Calculated properties

| Crystal | Symmetry | System | Method | Calculated smallest direct gap [eV] | experiment |
|---|---|---|---|---|---|
| In₂N₄ScY | Cm | - | GW (G0W0 from PBE) | 1.804 | - |
| As₂In₃P | P3m1 | - | PBE0 | 1.289 | As2In3P (alloy, F-43m): band gap = 0.7 eV (0 K, transmission edge and photoluminescence) |
| GeO₈Zr₃ | P4̄3m | - | PBEsol+U | 4.027 | - |
| Al₃Cd₃InO₁₂Sc₂ | Cm | - | DFT-PBEsol | 1.910 | - |
| SSeW | - | nanosheet, +0.8% biaxial strain in its plane | DFT-PBEsol | 1.721 | - |
| GeHfO₄ | Cmmm | - | DFT-PBE | 1.505 | - |
| CaCd₂P₂ | P3̄m1 | at 3 GPa | GW (G0W0 from PBE) | 1.592 | CaCd2P2 (P-3m1) at ambient pressure: band gap = 1.58 eV (powder, photoluminescence) |
| AlAs₃Ga₂ | Imm2 | - | GW (G0W0 from PBE) | 1.459 | - |
| CaO₂Zn | R3̄m | - | DFT-PBEsol | 3.110 | - |
| GaNb₂O₈Sc | C222 | - | DFT-HSE06 | 3.332 | - |
| Ag₂In₄LiNaS₈ | C2 | +1.5% biaxial strain in the (001) plane | DFT-r2SCAN | 1.610 | - |
| CrMgO₄ | Cmcm | - | DFT-PBEsol | 2.411 | - |